Calculated properties

compound; space group; system; theory; result; experimental value
BaRh2Zn; C2/m; -; r2SCAN meta-GGA; "lattice parameter a 7.707 angstrom; unit-cell edge length b 4.450 angstrom; c-axis lattice parameter 6.056 angstrom; ρ 7.213 g/cm³; average nearest-neighbour interatomic distance 2.657 angstrom; average distance from Zn to its 6 nearest neighbors 2.574 angstrom"; -
wurtzite CdSe; P63mc; -1.5% uniaxial strain along [11-20]; r2SCAN meta-GGA; "lattice parameter a 4.351 angstrom; c-axis lattice parameter 7.109 angstrom; ρ 5.517 g/cm³; average nearest-neighbour interatomic distance 2.652 angstrom; d_min(Cd–first shell) 2.652 angstrom; longest center-to-vertex distance in the Cd coordination polyhedron 2.660 angstrom"; "unstrained CdSe (cadmoselite, wurtzite type, P63mc): density = 5.66 g/cm³ (X-ray density); unstrained CdSe (wurtzite, P63mc): a = 4.3, c = 7.002 Å"
RbK2InCl4; P2/m; +0.75% biaxial strain in the (001) plane; r2SCAN meta-GGA; "lattice parameter a 7.860 angstrom; unit-cell edge length b 4.548 angstrom; c-axis lattice parameter 7.822 angstrom; ρ 2.648 g/cm³; average nearest-neighbour interatomic distance 3.174 angstrom; d_min(In–first shell) 3.229 angstrom"; -
CaSn2Sb; P4/mmm; -3% biaxial strain in the (001) plane; r2SCAN meta-GGA; "lattice parameter a 4.501 angstrom; c-axis lattice parameter 5.273 angstrom; ρ 6.206 g/cm³; average nearest-neighbour interatomic distance 3.183 angstrom; d_min(Ca–first shell) 3.183 angstrom; longest center-to-vertex distance in the Ca coordination polyhedron 3.466 angstrom"; -
LaCr2Si2C; P4/mmm; +1% uniaxial strain along [001]; r2SCAN meta-GGA; "lattice parameter a 3.995 angstrom; c-axis lattice parameter 5.488 angstrom; ρ 5.899 g/cm³; average nearest-neighbour interatomic distance 2.273 angstrom; d_min(Si–first shell) 2.451 angstrom; longest center-to-vertex distance in the Si coordination polyhedron 3.161 angstrom"; unstrained LaCr2Si2C (P4/mmm): a = 4.063, c = 5.43 Å (polycrystal, powder XRD)
In4NP2As; R3m; at 6 GPa; r2SCAN meta-GGA; "lattice parameter a 3.948 angstrom; c-axis lattice parameter 39.26 angstrom; ρ 5.735 g/cm³; average nearest-neighbour interatomic distance 2.375 angstrom"; -
Al3NP2; P63mc; -; HSE06 hybrid DFT; "lattice parameter a 3.609 angstrom; c-axis lattice parameter 17.85 angstrom; ρ 2.588 g/cm³; average nearest-neighbour interatomic distance 2.123 angstrom; d_min(Al–first shell) 1.881 angstrom; longest center-to-vertex distance in the Al coordination polyhedron 2.361 angstrom"; -
HgP2; P63/mmc; at 8 GPa; rVV10; "lattice parameter a 3.248 angstrom; c-axis lattice parameter 12.83 angstrom; ρ 7.440 g/cm³; average nearest-neighbour interatomic distance 2.562 angstrom; d_min(P–first shell) 2.244 angstrom; longest center-to-vertex distance in the P coordination polyhedron 2.244 angstrom"; -
wulfenite (lead molybdenum oxide); -; -; r2SCAN meta-GGA; "lattice parameter a 5.455 angstrom; c-axis lattice parameter 12.07 angstrom; ρ 6.792 g/cm³; average nearest-neighbour interatomic distance 1.916 angstrom; d_min(Pb–first shell) 2.613 angstrom; longest center-to-vertex distance in the Pb coordination polyhedron 2.639 angstrom"; a = 5.42, c = 12.1 Å (wulfenite), density = 6.92 g/cm³ (293 K)
HfSn2SiO8; Cmm2; -; r2SCAN meta-GGA; "lattice parameter a 6.544 angstrom; unit-cell edge length b 6.564 angstrom; c-axis lattice parameter 6.165 angstrom; ρ 7.173 g/cm³; average nearest-neighbour interatomic distance 1.906 angstrom"; -
ordered Ga0.25Al0.75P0.25As0.75; Cm; -1% biaxial strain in the (010) plane; r2SCAN meta-GGA; "lattice parameter a 13.06 angstrom; unit-cell edge length b 4.002 angstrom; c-axis lattice parameter 6.819 angstrom; ρ 3.848 g/cm³; average nearest-neighbour interatomic distance 2.400 angstrom; d_min(P–first shell) 2.363 angstrom"; -
InAl3N3As; Pm; at 8 GPa; r2SCAN meta-GGA; "lattice parameter a 5.302 angstrom; unit-cell edge length b 3.328 angstrom; c-axis lattice parameter 6.055 angstrom; ρ 4.861 g/cm³; average nearest-neighbour interatomic distance 1.957 angstrom; d_min(In–first shell) 2.159 angstrom"; -
Ti2ZnSn; C2/m; -; GGA-PBEsol; "lattice parameter a 5.683 angstrom; unit-cell edge length b 5.671 angstrom; c-axis lattice parameter 4.125 angstrom; ρ 6.989 g/cm³; average nearest-neighbour interatomic distance 2.836 angstrom; average distance from Zn to its 12 nearest neighbors 2.865 angstrom"; -
h-boron nitride; -; +2.4% uniaxial strain along [1-100]; r²SCAN+rVV10; "lattice parameter a 2.545 angstrom; ρ 2.310 g/cm³; average nearest-neighbour interatomic distance 1.452 angstrom; d_min(B–first shell) 1.452 angstrom; longest center-to-vertex distance in the B coordination polyhedron 1.472 angstrom; mean transverse strain ε_trans -0.279 %"; "unstrained BN (hexagonal (h-BN), P63/mmc): density = 2.18 g/cm³; unstrained BN (hexagonal, graphite type, P63/mmc): a = 2.51, c = 6.69 Å (298 K)"
Ca3PbS4; P4/mmm; at 2 GPa; r2SCAN meta-GGA; "lattice parameter a 4.045 angstrom; c-axis lattice parameter 11.44 angstrom; ρ 4.043 g/cm³; average nearest-neighbour interatomic distance 2.822 angstrom; d_min(Pb–first shell) 2.860 angstrom; longest center-to-vertex distance in the Pb coordination polyhedron 2.931 angstrom"; -
BaRh2P2; I4/mmm; -; GGA-PBEsol; "lattice parameter a 3.905 angstrom; c-axis lattice parameter 12.56 angstrom; ρ 7.024 g/cm³; average nearest-neighbour interatomic distance 2.535 angstrom"; a = 3.939, c = 12.576 Å (ThCr2Si2-type tetragonal, ceramic, 300 K, powder XRD)